Simulation summary

| compound | symmetry | system | experiment | method | remark | result |
|---|---|---|---|---|---|---|
| CaLaGaSi | Amm2, orthorhombic | - | - | DFT-PBEsol | - | minimum optical phonon frequency ω_min at the Γ point (imaginary modes negative) 111.6 cm-1; λ_e-ph 0.246; electron mean free path λ (300 K) 6.688 nm |
| ZrTiNi | P4/nmm, tetragonal | - | - | r2SCAN-L | - | N(E) within ~0.2 eV of E_F 1.071 states/eV per atom |
| delafossite LaCuO2 | R-3m, rhombohedral | +3% [11-20] uniaxial strain | - | MS1 | - | E_strain 5.702 meV per atom; applied uniaxial stress (σ > 0 for tension) 3.369 GPa |
| Hf5Pt3 | P-4m2, tetragonal | +2% [001] uniaxial strain | - | DFT (LDA) | - | mean atomic volume 17.9 Å³/atom |
| V2Ni4Al3Ga3 | I4/mmm, tetragonal | - | - | DFT-r2SCAN | - | N(E) within ~0.4 eV of E_F 0.493 states/eV per atom; highest Γ-point phonon frequency of the simulation cell 343.1 cm-1; ΔE_mix vs. P4/mmm VNi2Al3 and P4/mmm VNi2Ga3 -5.362 meV per atom |
| CuGa3As2Te2 | P-4m2, tetragonal | - | - | SevenNet-l3i5 (machine-learned potential) | - | mean atomic volume 25.9 Å³/atom |
| L12 ZrIr3 | - | - | - | r2SCAN+SOC | - | calculated E_gap 0.00 eV |
| CdI2-type silicon(IV) sulfide | P-3m1, trigonal | biaxial ε_∥ = +1.5%, (0001) plane | unstrained SiS2 (I-42d): volume 21.34 Å³/atom (diffraction) | r2SCAN+D3(BJ) | - | mean atomic volume 18.5 Å³/atom |
| GaInS2 | R3m, rhombohedral | - | - | PET-OMAD-S (machine-learned potential) | without LO-TO splitting | maximum zone-center phonon frequency (no LO-TO splitting) 246 cm-1 |
| BaPdIn | P-6m2, hexagonal | - | - | PET-MAD-S 1.6 (machine-learned potential) | - | minimum optical phonon frequency ω_min at the Γ point (imaginary modes negative) 65.12 cm-1 |
| Al4N3P | Cm, monoclinic | - | - | DFT-r2SCAN | - | electron band mass 0.29 m_e |
| CaPb2SnTe4 | P2/m, monoclinic | -1.2% [001] uniaxial strain | - | DD-r2SCANH | - | calculated lowest direct bandgap 0.886 eV |
| thortveitite-type cadmium pyrovanadate | - | - | - | PET-OMAD-S (machine-learned potential) | - | arithmetic mean of the Voigt and Reuss shear moduli 26.33 GPa; polycrystalline Young's modulus (Hill) 72.07 GPa; ν_VRH 0.368; polycrystalline longitudinal elastic wave velocity v_l 5.166 km s⁻¹; polycrystalline transverse sound velocity 2.358 km s⁻¹; Debye temperature (elastic) 328.4 K |
| ScZrAl | I4mm | - | - | DFT-r2SCAN | - | formation energy -0.33 eV atom⁻¹ |
| CsRbAuAs | Ama2, orthorhombic | - | - | DFT-PBEsol | doubtful | ⟨ε_∞⟩ 7.311; directionally averaged long-wavelength refractive index 2.704 |
| TaMoAuPt | Pmmm, orthorhombic | fixed TaMoRhPt cell | - | MN12-SX | - | N(E) within ~0.2 eV of E_F 0.579 states/eV per atom; average band velocity magnitude at E_F 6.048 10⁵ m/s |